Simulation summary

According to PBEsol, a neutral zinc-on-bismuth antisite defect (Zn_Bi) in zinc bismuth oxide (ZnBi2O6) in #162 (pure-element reservoirs, 27-atom supercell) has a formation enthalpy of 3.17 eV.
According to HSEsol, Ta8Zn in I4/mmm has a density of states N(E) averaged over approximately E_F ± 0.4 eV of 0.737 states/eV per atom.
According to r²SCAN, a substitutional zinc impurity at the gallium site (Zn_Ga) (14-fold site) in intermetallic ScRuGa3 in #221 (1 in every 18 substituted) has a lattice parameter along the a axis of 6.209 Å, an average of the 14 shortest interatomic distances from the doping site of 3.063 Å and a relative change in volume per atom of -0.337 %.
At the r2SCAN0 level, ordered In0.75Ga0.25Te0.5Se0.5 in #156 (remark: doubtful) shows a theoretical width of the largest electronic gap close to E_F of 0.526 eV and a theoretical occupied-unoccupied gap of 0.526 eV.
At the r²SCAN level, the (100) surface of Ca4Pd2N in I4/mmm (4.7 Å film) shows an electron work function of 2.65 eV.
At the HSE06+D3(BJ) level, aluminum monoselenide (AlSe) in #8 shows a theoretical energy band gap of 1.88 eV.
At the MACE-MPA-0 (machine-learned potential) level, intermetallic SrMg3Cu in #11 shows an atomic volume of 25.3 Å^3/atom.
According to r2SCAN+SOC, Zr3AlN in Cmcm has a density of states N(E) averaged over approximately E_F ± 0.4 eV of 0.548 states/eV per atom.
At the HSE06 level, Sr6Au9Ag3Al11Cd in #3 shows a density of states N(E) averaged over approximately E_F ± 0.4 eV of 0.399 states/eV per atom.
According to SevenNet-0 (machine-learned potential), nickel diantimonide (NiSb2) in #205 has an atomic volume of 21.0 Å^3/atom. In experiments on NiSb2 (Pnnm), the volume is 19.00 Å³/atom (diffraction).
At the PET-OMat-S+D3(BJ) (machine-learned potential) level, ordered Mg0.75Cd0.25TiN2 in #1 (remark: doubtful: the cell and its end members may not have kept one structure) shows a formation energy referenced to the Pna21 phases of CdTiN2 and MgTiN2 of 44.00 meV per atom.
At the PBEsol level, a substitutional germanium impurity at the silicon site (Ge_Si) (site 1 of 3) in cobalt nickel silicide (Co2Ni3Si10) in #139 (with 5% germanium) shows a density of states N(E) averaged over approximately E_F ± 0.4 eV of 0.188 states/eV per atom.
At the HSE06 level, a (001) thin film of ordered Cd0.5Hg0.5Te (thickness: approx. 12 Å, indexing: ordered cell, substitution: Se for outermost Te) shows an ionization potential of 5.26 eV.
According to MACE-MPA-0 (machine-learned potential), a substitutional aluminum impurity at the zinc site (Al_Zn) in Zn2SiO5 in #8 (1 in every 8 substituted) has a ΔE_sub of -3.85 eV.
At the r²SCAN level, Pt substituting for Ti in anatase TiO2 in I41/amd (1 in 10) shows a theoretical width of the largest electronic gap close to E_F of 2.029 eV and a theoretical occupied-unoccupied gap of 2.029 eV. In the lab, undoped TiO2 (anatase, I41/amd) shows a band gap of 3.26 eV.
According to PET-MAD-S 1.6 (machine-learned potential), intermetallic Sr2Ir3Rh in #166 has an E_form of -0.34 eV/atom.
At the PBEsol level, Ag3Al4 in R3m (remark: doubtful) shows a density of states N(E) averaged over approximately E_F ± 0.4 eV of 0.289 states/eV per atom.
According to PBEsol, the (0001) facet of hexagonal ZrPt3 (6.9-Å-thick slab) has a surface energy σ of 2.11 J/m2.
At the HSE06 level, ordered KNa1.5Li0.5NiO2 in #21 shows a net magnetization of 0.17 Bohr magnetons per atom.
At the r2SCAN+SOC level, a neutral vacancy on the hafnium sublattice (V_Hf) in intermetallic Hf2Pt9Bi in #123 (24-atom host supercell) shows a density of states N(E) averaged over approximately E_F ± 0.4 eV of 0.518 states/eV per atom.
According to LDA, a (110) thin film of intermetallic NbWMo (film thickness ca. 8 Å, Miller–Bravais indices {10-10} in the hexagonal parent, Ta substitution at the outermost W positions) has a density of states N(E) averaged over approximately E_F ± 0.2 eV of 0.978 states/eV per atom.
At the HSE06 level, a (111) thin film of potassium vanadium bromide (K2VBr6) (around 12 Å in thickness, indices relative to the ordered structure's axes) (remark: doubtful) shows a CBM depth below vacuum of 5.13 eV.
At the DD-PBE0 level, a substitutional indium impurity at the titanium site (In_Ti) in cation-ordered orthorhombic zinc titanium nitride (1 in every 8 substituted) (remark: doubtful: the moment doesn't fit the electron count, so bands are partly filled on this k-mesh) shows a theoretical width of the largest electronic gap close to E_F of 3.088 eV, a theoretical occupied-unoccupied gap of 0.000 eV, a total magnetization of the cell of 0.750 μ_B and a largest local magnetic moment (spin contribution) of 0.080 μ_B.
At the r²SCAN level, a substitutional silicon impurity at the nitrogen site (Si_N) (site 2 of 3) in Al4N3P in #6 (1 in every 12 substituted) shows a lattice parameter along the a axis of 5.465 Å, a lattice parameter b of 3.339 Å, a lattice parameter c of 5.723 Å, an average of the 4 shortest interatomic distances from the doping site of 2.312 Å and a relative change in volume per atom of 4.890 %.